DFT results

gamma-silicon nitride, under uniaxial strain of +0.8% in the [110] direction
functional: GFN1-xTB (tight binding)
volume per atom: 9.1 Å³/atom
measured: unstrained Si3N4 (P63/m): volume 10.39 Å³/atom (200 K, diffraction)

kagome iron germanide, under uniaxial strain of -1.5% in the [0001] direction
functional: MACE-MPA-0 (machine-learned potential)
strain energy per atom: 2.510 meV per atom
axial stress under uniaxial loading (tensile positive): -3.822 GPa

orthorhombic HgSnSeTe in Amm2, in the PbSnSeTe lattice
functional: SOGGA11
average DOS within approximately ±0.2 eV of the Fermi level: 0.454 states/eV per atom
Fermi velocity averaged over the Fermi surface: 5.290 10⁵ m/s

AgCd2AlS4 in Ama2
functional: HSE06
mass density: 4.304 g cm⁻³
average distance from each atom to its closest neighbor: 2.377 Å
cell length a: 7.930 Å
cell parameter along the b axis: 8.020 Å
c-axis length: 11.84 Å